Calculated properties

With MACE-MPA-0 (machine-learned potential), we obtain for Hg2K3RbO4 [#38] a volume per atom of 23.6 Å³ per atom.

Calculations on the neutral Se vacancy (V$_{Se}$) (site 1 of 2) in gamma-GaSe [R3m, rhombohedral] (biaxially strained by -1.5% in the (0001) plane, supercell of 28 atoms, selenium-rich) with PET-OMAD-S+D3(BJ) (machine-learned potential) yield an energy of formation of 2.67 eV.

Calculations on Sb$_4$SeTe$_5$ [Cm, monoclinic] with PBEsol yield a calculated energy separation between the highest filled and lowest empty states of 0.087 eV.

With PBE, we obtain for the (111) surface plane of fluorite-type CoSi$_2$ [Fm$\bar{3}$m, cubic] (12.4-Å-thick slab) an electronic density of states near the Fermi level (within about 0.2 eV) of 0.535 states/eV per atom.

With r2SCAN, we obtain for C substituting for N (site 1 of 3) in HfZr5N6 [P-6m2] (5.56% C) a lattice parameter a of 3.183 Å, a unit cell dimension c of 16.46 Å, a ⟨d⟩ from the doped site to its 6 NNs of 2.290 Å and a per-atom volume change ΔV/V$_0$ of 0.437 %.

In experiments on Ge (Fd-3m), the volume is 22.63 Å³/atom (298 K, diffraction). With PBE, we obtain for Ge a volume per atom of 23.9 Å³ per atom.

Calculations on a two-dimensional (2D) nanosheet of ZrS$_2$ with PBE0@PBE yield an ionization potential of 7.27 eV.

Calculations on a slab cut parallel to the (0001) plane of Ti (around 12 Å in thickness) with PBEsol yield a lattice parameter a of 2.901 Å, a nearest-neighbor distance averaged over all atoms of 2.742 Å and an out-of-plane distance between the outermost atoms of 8.940 Å.